Calculated properties

compound, symmetry, system, theory, result, lab value
La2GeI2, "P-3m1, trigonal", -, r2SCAN+rVV10, ρ 5.33 g/cm³; energy above the convex hull of competing phases -14 meV atom⁻¹; cohesive energy E_c 4.57 eV/atom, -
CsSnP, "P6_3mc, hexagonal", -, optB86b-vdW, mean atomic volume 33.2 Å³/atom, -
AuBrF, "Ibam, orthorhombic", -, r2SCAN+rVV10, total magnetic moment per atom 0.00 Bohr magnetons per atom, -
Pt3Cu9Al4, "P-43m, cubic", -, PBE, formation enthalpy -0.38 eV/atom, -
LaC9, "P6/mmm, hexagonal", -, r²SCAN, mean atomic volume 11.6 Å³/atom, -
sodium zinc antimonide, "P6_3mc, hexagonal", -, PBE, mean atomic volume 23.4 Å³/atom, NaZnSb (P4/nmm): volume = 24.61 Å³/atom (diffraction)
LiFe3O6, "R3, rhombohedral", -, r²SCAN, largest site-resolved magnetic moment 3.63 μB; volume magnetization μ_0M 0.00 T; magnetic energy difference ΔE = E_other − E_FM (lowest-energy other order) -191 meV per magnetic atom, -
KCoO2, "I-42d, tetragonal", transition: Néel, "r2SCAN+rVV10 fit to orders, mean field", T_N^MF (total-energy mapping) 1332 K, -